Calculated properties

* hexagonal Ta₆Mo₁₂Ga₅AlB₂₄ [P6̄2m, no. 189]: r2SCAN calculated bandgap 0.00 eV
* rhombohedral GeSeS₂ [R3̄, no. 148]: HSE06 calculated bandgap 2.75 eV
* Cs2Au2Sn [I-42d]: HSE06 calculated bandgap 0.87 eV
* orthorhombic GaSi₅ [Imm2, no. 44]: r2SCAN calculated bandgap 0.00 eV
* monoclinic SrScSiBO₆ [P2₁/c, no. 14]: DD-r2SCANH with spin-orbit coupling calculated bandgap 8.03 eV
* BiTeS4 [P-1]: r2SCAN+rVV10 (remark: without spin-orbit coupling) calculated bandgap 0.23 eV
* orthorhombic NiPtS₂ [Pmna, no. 53]: r2SCAN+rVV10 calculated bandgap 0.17 eV
* orthorhombic CrMn₂GeC [Cmcm, no. 63]: r2SCAN calculated bandgap 0.00 eV
* triclinic Zn₂(SeO₃)(SeO₄) [P1, no. 1]: r2SCAN calculated bandgap 3.84 eV
* orthorhombic Mn₃InAl₅ [Cmcm, no. 63]: r2SCAN calculated bandgap 0.00 eV
* orthorhombic AgAlO₂ [Fmmm, no. 69]: an optimally tuned hybrid with spin-orbit coupling calculated bandgap 2.77 eV; vs experiment: AgAlO2 (Pna21): band gap = 2.83 eV
* cubic Sr₂RuH₆ [Fm3̄m, no. 225]: r2SCANh calculated bandgap 3.40 eV
* triclinic NiSc₂O₅ [P1̄, no. 2]: r2SCAN+U calculated bandgap 0.56 eV
* monoclinic ReFeNi₂ [C2/m, no. 12]: r2SCAN calculated bandgap 0.00 eV
* tetragonal TiSi₂N₄ [I4̄2d, no. 122]: HSE06 calculated bandgap 3.29 eV
* orthorhombic Al₂VO₅ [Cmcm, no. 63]: r2SCAN+U calculated bandgap 0.69 eV
* triclinic Mn(O₂)(SO₄)·7H₂O [P1̄, no. 2]: r2SCAN+U+rVV10 calculated bandgap 1.42 eV
* triclinic Ag₄TeO₅ [P1̄, no. 2]: HSE06 calculated bandgap 0.86 eV
* Sr3C3I2 [Cmcm]: HSE06 calculated bandgap 1.64 eV
* triclinic SnNbF₆ [P1̄, no. 2]: r2SCAN+rVV10 calculated bandgap 0.68 eV
* hexagonal MoSbS₄ [P6₃/mmc, no. 194]: r2SCAN+rVV10 calculated bandgap 0.00 eV
* orthorhombic TlPd₂TiO₅ [Cmmm, no. 65]: r2SCAN calculated bandgap 0.00 eV
* rhombohedral AgInS₂ [R3̄m, no. 166]: HSE06 calculated bandgap 0.90 eV; vs experiment: AgInS2 (chalcopyrite, I-42d): band gap = 1.91 eV (300 K, direct, photoconductivity)
* rhombohedral BaMoO₃ [R3̄m, no. 166]: r2SCAN calculated bandgap 0.00 eV
* tetragonal SrCdHf₂O₆ [P4₂/nmc, no. 137]: HSE06 calculated bandgap 4.79 eV
* rhombohedral Hf₄Nb₂Mn₇ [R3̄m, no. 166]: r2SCAN calculated bandgap 0.00 eV
* BaHfWO6 [P312]: r2SCAN calculated bandgap 3.77 eV
* SiI2 [R-3]: HSE06 calculated bandgap 2.96 eV
* hexagonal Hf₂MnZn₃ [P6₃/mmc, no. 194]: r2SCAN calculated bandgap 0.00 eV
* HoCCl6 [C2/m]: r2SCAN+rVV10 (remark: 4f levels left out) calculated bandgap 4.48 eV
* orthorhombic In₉B [Pmmn, no. 59]: r2SCAN calculated bandgap 0.00 eV
* tetragonal Tl₂CdSnTe₄ [I4̄2m, no. 121]: G0W0 with spin-orbit coupling calculated bandgap 0.93 eV